HAlO2 (Cmc2_1), +1.6% biaxial strain parallel to (010), zero out-of-plane strain | PBE+D3(BJ) | lowest optical phonon at the zone centre (negative if imaginary) 225.4 cm⁻¹ | mean electronic relative permittivity 2.907 | long-wavelength refractive index (mean over directions) 1.705; vs measured: unstrained HAlO2 (Cmc21): refractive index 1.661 (at 589 nm, greatest principal value, optical mineralogy)
GeSSe, two-dimensional crystal | PBE | lowest optical phonon at the zone centre (negative if imaginary) 69.69 cm⁻¹
ordered In0.5Ga0.5Se (P-3m1) | PET-OMAD-S+D3(BJ) (machine-learned potential) | lowest optical phonon at the zone centre (negative if imaginary) 21.73 cm⁻¹
NaLiTaNbO6 (C2) | PBE | lowest optical phonon at the zone centre (negative if imaginary) 67.85 cm⁻¹
alpha-quartz SiO2 (P3221), +3% biaxial strain in the (0001) plane, other dimensions held | PBEsol+D3(BJ)-ATM | lowest optical phonon at the zone centre (negative if imaginary) 111.8 cm⁻¹ | mean electronic relative permittivity 2.464 | long-wavelength refractive index (mean over directions) 1.570 | birefringence (extraordinary less ordinary index) 0.002; vs measured: unstrained SiO2 (quartz, P3121): refractive index 1.553 (at 589.3 nm, 293 K), size of the birefringence 0.009 (amethyst quartz); unstrained SiO2 (α-quartz, P3121): electronic permittivity 2.4
Na2TaNbO6 (Fm-3m) | PBE | lowest optical phonon at the zone centre (negative if imaginary) -128.7 cm⁻¹
TaMo3S8 (Pmm2) | GFN1-xTB (tight binding) (remark: doubtful: it relaxed to a cell whose proportions differ from the given one's by over 8%) | lowest optical phonon at the zone centre (negative if imaginary) 20.38 cm⁻¹
HfSiC2 (P6_3mc), 2.5 GPa | PBEsol | lowest optical phonon at the zone centre (negative if imaginary) 43.39 cm⁻¹
Ta2Nb2C3Si (R3m) | MACE-MPA-0 (machine-learned potential) | lowest optical phonon at the zone centre (negative if imaginary) 72.44 cm⁻¹
Na3InF6 (Fm-3m), 5 GPa | PBEsol | lowest optical phonon at the zone centre (negative if imaginary) -155.9 cm⁻¹
VS2, two-dimensional crystal | PBE | lowest optical phonon at the zone centre (negative if imaginary) 197.7 cm⁻¹
BN (P-6m2) | rev-vdW-DF2 | lowest optical phonon at the zone centre (negative if imaginary) 48.79 cm⁻¹
In3P2As (I-4m2) | PBE | lowest optical phonon at the zone centre (negative if imaginary) 54.08 cm⁻¹
MgNiF4 (Cmmm) | PBE+U | lowest optical phonon at the zone centre (negative if imaginary) 71.86 cm⁻¹
In6P5As (C222) | r2SCAN | lowest optical phonon at the zone centre (negative if imaginary) 60.68 cm⁻¹
wurtzite GeC (P6_3mc) | PBEsol | lowest optical phonon at the zone centre (negative if imaginary) 149.3 cm⁻¹
LaYO3 (P-3m1), under biaxial strain of +1.2% in the (0001) plane | LDA | lowest optical phonon at the zone centre (negative if imaginary) 77.10 cm⁻¹ | mean electronic relative permittivity 4.774 | long-wavelength refractive index (mean over directions) 2.185 | birefringence (extraordinary less ordinary index) -0.005
TiHfGe2Si2 (C2) | PET-OMat-S (machine-learned potential) | lowest optical phonon at the zone centre (negative if imaginary) 114.8 cm⁻¹
TiSiO4 (F-43m), +2.4% shear deformation between [110] and [001] | PET-MAD-S 1.6 (machine-learned potential) | lowest optical phonon at the zone centre (negative if imaginary) -48.62 cm⁻¹
Li2SnTeO6 (R3) | SevenNet-l3i5 (machine-learned potential) | lowest optical phonon at the zone centre (negative if imaginary) 179.3 cm⁻¹
Ga2AlSb3 (Imm2), 1.5 GPa | PBE | lowest optical phonon at the zone centre (negative if imaginary) 51.23 cm⁻¹
α-LiAlO2 (R-3m), -1.5% [0001] uniaxial strain, lateral dimensions fixed | r2SCAN | lowest optical phonon at the zone centre (negative if imaginary) 276.9 cm⁻¹ | mean electronic relative permittivity 2.916
BaFe2ZrO6 (R3) | SevenNet-0 (machine-learned potential) | lowest optical phonon at the zone centre (negative if imaginary) 113.3 cm⁻¹
antifluorite Li2Te (Fm-3m), 2 GPa | r2SCAN | lowest optical phonon at the zone centre (negative if imaginary) 282.4 cm⁻¹ | mean electronic relative permittivity 4.651 | long-wavelength refractive index (mean over directions) 2.156 | birefringence (extraordinary less ordinary index) 0.000
ordered SnS1.25Se0.75 (Cm) | PET-OMAD-S+D3(BJ) (machine-learned potential) | lowest optical phonon at the zone centre (negative if imaginary) 37.83 cm⁻¹
ordered Hg0.8Zn0.2Se (I-4m2) | PET-MAD-S 1.6 (machine-learned potential) | lowest optical phonon at the zone centre (negative if imaginary) 18.95 cm⁻¹
TiRuO3 (R3c) | SevenNet-l3i5 (machine-learned potential) (remark: doubtful: it relaxed to a cell whose proportions differ from the given one's by over 8%) | lowest optical phonon at the zone centre (negative if imaginary) -40.45 cm⁻¹
TaMoC2 (Pmm2) | SevenNet-l3i5 (machine-learned potential) | lowest optical phonon at the zone centre (negative if imaginary) 80.79 cm⁻¹
Zr2HfO6 (P-3m1) | MACE-MPA-0 (machine-learned potential) | lowest optical phonon at the zone centre (negative if imaginary) 83.77 cm⁻¹
ordered Sn0.5Si0.5C (R3m) | RPBE+D3 | lowest optical phonon at the zone centre (negative if imaginary) 167.3 cm⁻¹
Zn4SnSiO8 (I-4) | PBEsol | lowest optical phonon at the zone centre (negative if imaginary) 78.28 cm⁻¹
tetradymite-type Sb2SeTe2 (R-3m), +0.8% biaxial strain in the (0001) plane | PET-OMat-S+D3(BJ) (machine-learned potential) | lowest optical phonon at the zone centre (negative if imaginary) 43.38 cm⁻¹